First-principles data

Formula & Symmetry & Case & Theory & Remark & Result & observed \\
\hline
TiIr & P4/mmm & -2.4% uniaxial strain along [001] & HSE12s+SOC & - & density of states within about 0.2 eV of the Fermi level 0.626 states/eV per atom; mean Fermi velocity 5.254 10⁵ m/s; uniaxial stress, positive in tension -6.723 GPa & - \\
strontium ruthenium iron oxide (SrRuFeO$_{6}$) & P$\bar{3}$1c & - & HSE06 & - & lattice constant a 4.994 Å; lattice constant c 10.85 Å; density 4.825 g/cm³; mean distance to the nearest neighbour 1.926 Å; shortest distance from Ru to its first shell of neighbours 1.930 Å; longest distance from Ru to its first shell of neighbours 1.930 Å & - \\
Fe$_{2}$Sn intermetallic & P$\bar{3}$m1 & non-spin-polarized & PBEsol & - & volume 13 Å³ per atom & Fe2Sn (P63/mmc): volume 13.45 Å³/atom (diffraction) \\
thiourea (CH$_{4}$N$_{2}$S) & Pnma & at 8 GPa & vdW-DF & doubtful & hole mass (harmonic mean over directions) 1.004 m_e & - \\
Hg$_{3}$SnPb$_{2}$As$_{3}$Sb$_{3}$ & Cm & - & PET-MAD-S 1.6 (machine-learned potential) & - & bulk modulus 42 GPa & - \\
zirconium niobium nickel silicide (Zr$_{2}$NbNi$_{4}$Si$_{4}$) & Imm2 & - & MACE-MPA-0 (machine-learned potential) & - & lowest optical phonon at the zone centre (negative if imaginary) 104.4 cm⁻¹ & - \\
Hf$_{3}$VS$_{2}$Se$_{6}$ & P3m1 & - & HSE06 & - & calculated band gap 0.0 eV & - \\
In$_{2}$ZnSiO$_{4}$ & C2/m & (001) biaxial strain, ε$_{∥}$ = +4.5%, ε$_{⊥}$ = 0 & WC & - & density of states within about 0.2 eV of the Fermi level 0.060 states/eV per atom & - \\
Co$_{3}$Sn$_{2}$AgIn$_{2}$ intermetallic & R3m & - & r2SCAN & - & density of states within about 0.2 eV of the Fermi level 0.617 states/eV per atom; spin polarisation near the Fermi level -35.64 %; largest spin moment on one atom 1.347 μB & - \\
W$_{3}$ZrS$_{7}$Te & P3m1 & - & LDA & - & calculated band gap 0.0 eV & - \\
Al5GaInSb7 & R3m, #160 & - & PBEsol+D3(BJ) & - & formation energy 0.0 eV per atom & - \\
Mn5Ge2 & C2/c & - & r2SCAN & - & net magnetic moment 2.5 μB per atom & Mn5Ge2 (κ, low-temperature phase): saturation moment per atom 0.14 μB (100 K, N-type ferrimagnet, compensation point 395 K) \\